Calculated properties

B1 lithium chloride, ε_biax = -2% in the (001) plane / r2SCAN / ρ_calc 2.195 g/cm3 [lab value: unstrained LiCl (Fm-3m): density 2.068 g/cm³ (single crystal, 295 K)]
TaMoO4 in Cmmm / PBE / ρ_calc 7.841 g/cm3 / ⟨dNN⟩ 2.029 Å / lattice constant a 6.738 Å / b 6.828 Å / lattice parameter c 3.138 Å / average of the 6 shortest interatomic distances from the Mo site 2.089 Å
CGeK4S6 in No. 189 / PBE / ρ_calc 2.045 g/cm3 / ⟨dNN⟩ 2.371 Å / lattice constant a 6.941 Å / lattice parameter c 8.437 Å / d_avg (K site to first-shell neighbours) 3.256 Å
AlBNAs in P3m1 / rev-vdW-DF2 / ρ_calc 3.765 g/cm3 / ⟨dNN⟩ 1.938 Å / lattice constant a 3.137 Å / lattice parameter c 19.67 Å / d_avg (Al site to first-shell neighbours) 1.852 Å
zinc tin diphosphide (ZnSnP2) in No. 39 / LDA / ρ_calc 4.680 g/cm3 / ⟨dNN⟩ 2.368 Å / lattice constant a 7.898 Å / b 7.916 Å / lattice parameter c 11.17 Å [lab value: ZnSnP2 (chalcopyrite, I-42d): density 4.52 g/cm³ (298 K, X-ray)]
titanium molybdenum silicide TiMoSi4 in No. 22 / PBE / ρ_calc 5.115 g/cm3 / ⟨dNN⟩ 2.518 Å / lattice constant a 4.690 Å / b 8.281 Å / lattice parameter c 8.566 Å / average of the 10 shortest interatomic distances from the Mo site 2.669 Å
CuSbSe2 in R3m / r2SCAN / ρ_calc 5.527 g/cm3 / ⟨dNN⟩ 2.494 Å / lattice constant a 4.038 Å / lattice parameter c 21.90 Å / d_avg (Se site to first-shell neighbours) 2.387 Å
Hg2Ge2N3Cl3 in R3 / r2SCAN / ρ_calc 6.681 g/cm3 / ⟨dNN⟩ 2.138 Å / lattice constant a 5.670 Å / lattice parameter c 18.61 Å / d_avg (Hg site to first-shell neighbours) 2.508 Å
lithium scandium manganese oxide LiScMn2O4 in No. 123 / PBE (remark: not the ground state) / ρ_calc 4.419 g/cm3 / ⟨dNN⟩ 2.019 Å / lattice constant a 3.771 Å / lattice parameter c 5.965 Å / average of the 4 shortest interatomic distances from the Mn site 1.890 Å
lithium aluminum hafnium oxide LiAlHf2O6 in No. 25 / PBEsol / ρ_calc 6.457 g/cm3 / ⟨dNN⟩ 1.960 Å / lattice constant a 3.431 Å / b 9.153 Å / lattice parameter c 3.987 Å / average of the 8 shortest interatomic distances from the Al site 2.519 Å
barium silver sulfide BaAg2S2 in No. 164 / PBE / ρ_calc 5.639 g/cm3 / ⟨dNN⟩ 2.777 Å / lattice constant a 4.417 Å / lattice parameter c 7.272 Å / average of the 7 shortest interatomic distances from the S site 2.890 Å [lab value: a = 4.386, c = 7.194 Å (diffraction)]
Zn2SSe in R3m / PBEsol / ρ_calc 4.836 g/cm3 / ⟨dNN⟩ 2.349 Å / lattice constant a 3.885 Å / lattice parameter c 19.05 Å / average of the 4 shortest interatomic distances from the Zn site 2.381 Å
lithium cobaltate (LiCoO2) in No. 123 / PBEsol / ρ_calc 5.233 g/cm3 / ⟨dNN⟩ 1.872 Å / lattice constant a 2.880 Å / lattice parameter c 3.744 Å / min. NN distance for Co 1.872 Å [lab value: LiCoO2 (α-NaFeO2 type, R-3m): density 5.1 g/cm³ (theoretical (X-ray) density)]
MoW3S8 in Pmm2 / PBE+D3(BJ) / ρ_calc 7.198 g/cm3 / ⟨dNN⟩ 2.404 Å / lattice constant a 3.153 Å / b 12.11 Å / lattice parameter c 5.461 Å / average of the 6 shortest interatomic distances from the Mo site 2.403 Å
Pd-Ni-Sn compound PdNiSn8 in No. 21 / PBEsol / ρ_calc 8.090 g/cm3 / ⟨dNN⟩ 2.705 Å / lattice constant a 6.336 Å / b 11.41 Å / lattice parameter c 6.328 Å / average of the 8 shortest interatomic distances from the Ni site 2.698 Å
6H-SiC in P63mc, started as P63mc / PBE / ρ_calc 3.175 g/cm3 / ⟨dNN⟩ 1.894 Å / lattice constant a 3.094 Å / lattice parameter c 15.18 Å / min. NN distance for Si 1.893 Å [lab value: density 3.22 g/cm³ (6H, ceramic, 298 K, hot-pressed SiC-N grade, minor sintering additives, about 0.6 wt% O), a = 3.081, c = 15.17 Å (6H, 300 K)]